Simulation summary

MS0 run on Ta2Ru (space group P-3m1, trigonal) finished: volume = 16 Å³/atom
vdW-DF-cx run on TiNBr (space group R-3m, rhombohedral), [11-20] axis strained uniaxially by -2% finished: volume = 16 Å³/atom; vs measured: unstrained TiNBr (Pmmn): volume 18.26 Å³/atom (diffraction)
DFT-PBEsol run on CuAlSSe (space group I2_12_12_1, orthorhombic) finished: volume = 20 Å³/atom
DFT-r2SCAN run on MoCu4 (space group R-3m, rhombohedral) finished: volume = 13 Å³/atom
DFT-PBEsol run on La2ScInN (space group P4/mmm, tetragonal) finished: volume = 23 Å³/atom
DFT-PBEsol run on Co7Cu (space group Fm-3m, cubic) finished: volume = 10 Å³/atom
DFT-PBEsol run on TeO2 (space group Fdd2, orthorhombic) (remark: doubtful: it relaxed to a cell whose proportions differ from the given one's by over 8%) finished: volume = 15 Å³/atom; vs measured: TeO2 (P41212): volume 14.70 Å³/atom (diffraction)
DFT-HSE06 run on GeSi7C2 (space group R3m), at 2 GPa finished: volume = 16 Å³/atom
MACE-MPA-0 (machine-learned potential) run on BaPtN (space group P4_2/mmc, tetragonal) finished: volume = 21 Å³/atom
SevenNet-l3i5 (machine-learned potential) run on L10 NiFe, ε_biax = +0.5% in the (110) plane finished: volume = 11 Å³/atom; vs measured: unstrained NiFe (P4/mmm): volume 11.49 Å³/atom (diffraction)
DFT (LDA) run on NaHSe (space group R3m, rhombohedral) finished: volume = 18 Å³/atom
r2SCAN+rVV10 run on Co4Ni4AsP3 (space group I4mm) finished: volume = 11 Å³/atom